Computed values

monoclinic Co6Fe7Ni in P2/m
functional: DFT (PBE)
unit cell dimension a: 6.343 angstrom
b: 2.869 angstrom
c-axis lattice parameter: 8.964 angstrom

tetragonal lithium nitride hydride(001) in I41/a, d_slab = 9.8 Å
functional: r2SCAN meta-GGA
surface formation energy: 0.90 J/m^2

rhombohedral ordered CdS0.75Te0.25 in R-3m, indium incorporated on the cadmium sublattice (In_Cd) (next to 6 S), 1 out of 16
functional: DFT (PBEsol)
substitution energy E_sub: -0.10 eV

rutile iridium oxide
functional: BLYP
mean atomic volume: 11.3 Å^3/atom
measured: volume = 10.68 Å³/atom (diffraction)

Zn4S3Se in Amm2
functional: DFT-LDA
mean atomic volume: 19.2 Å^3/atom

tetragonal C5HfSi4(100) in I-4, d_slab = 7.1 Å
functional: MS2
IP: 5.09 eV

tetragonal Ba2Cu3O8Y in P4/mmm, neutral vacant oxygen site (Va_O) (site 3 of 3), relative to the pure elements, supercell of 28 atoms
functional: r2SCAN meta-GGA
E_form: -0.09 eV

monoclinic AlAs2In2P in Cm
functional: rSCAN
hole effective mass (harmonic mean over directions): 0.147 m_e

In3PAs2 in P3m1
functional: DFT (PBE)
remark: doubtful: it includes the strain energy of another functional's geometry
formation energy per atom: -0.22 eV atom⁻¹

monoclinic In6S3SeTe2 in Cm
functional: PET-MAD-S 1.6+D3(BJ) (machine-learned potential)
bulk modulus K: 29 GPa

alpha-quartz silica
functional: DFT (PBE)
calculated lowest direct bandgap: 5.968 eV
measured: SiO2 (P42/mnm): optical gap = 8.75 eV (single crystal, 290 K, optical absorption threshold)

triclinic ordered Sb2S1.5Te1.5 in P1, bromine incorporated on the tellurium sublattice (Br_Te) (site 3 of 3), 1 out of 9
functional: PBE+D3(BJ)
substitution energy E_sub: -0.26 eV

Al6P5As in P3m1, neutral P vacancy (site 2 of 5), 36-atom cell
functional: PBEsol0
calculated occupied-unoccupied gap: 0.000 eV
maximum spin magnetic moment on a single atom: 0.068 Bohr magnetons

arsenic trisulfide, ultrathin sheet
functional: WC
remark: doubtful: it includes the strain energy of another functional's geometry
formation energy per atom: -0.09 eV atom⁻¹

orthorhombic ordered InTe0.5S0.5(100) in Pmn21, d_slab = 4.2 Å
functional: rev-vdW-DF2
conduction band minimum below the vacuum level: 4.54 eV

CuPt-ordered Ga0.5Al0.5As(11-20) in R3m, d_slab = 8.0 Å
functional: DFT (PBE)
calculated bandgap: 1.06 eV

FePtSi2 in P21, (001) surface, 4.7 Å film
functional: rev-vdW-DF2
remark: doubtful
conduction band minimum below the vacuum level: 5.20 eV

monoclinic Al3MoTi4 in Cm, niobium incorporated on the titanium sublattice (Nb_Ti) (next to 6 Al and 8 Ti), -3% biaxial strain in the (100) plane (indexed on the ordered cell), 12.5% Nb doping
functional: DFT (PBEsol)
unit cell dimension a: 10.34 angstrom
b: 8.850 angstrom
c-axis lattice parameter: 2.724 angstrom
mean dopant–neighbour distance over the 14 closest atoms: 2.919 angstrom
relative change in volume per atom: -0.005 %

cubic Ba2O6SnTi in Fm-3m, niobium incorporated on the titanium sublattice (Nb_Ti), 1 out of 4
functional: r2SCAN meta-GGA
calculated largest eigenvalue gap in the neighborhood of the Fermi level: 3.585 eV
calculated occupied-unoccupied gap: 0.000 eV

tetragonal ordered Mg0.2Cd0.8Se(100) in I-4m2, d_slab = 6.4 Å
functional: PBE+D3(BJ)
remark: doubtful: it includes the strain energy of another functional's geometry
surface formation energy: 0.58 J/m^2

Hf3Sc, (0001)-cut slab, ≈10 Å thick, Hf → Ta substitution at the outermost Hf sites
functional: DFT (PBEsol)
electronic density of states near the Fermi level (within about 0.2 eV): 1.213 states/eV per atom

trigonal N3NbTaV in P3
functional: PET-OMat-S (machine-learned potential)
bulk modulus K: 286 GPa

α-tellurium dioxide(001), d_slab = 5.6 Å
functional: PBE+D3
conduction band minimum below the vacuum level: 4.70 eV

trigonal BrPZn2 in P3m1, ultrathin sheet, number of layers: 2
functional: PBEsol+D3(BJ)
remark: doubtful
IP: 4.29 eV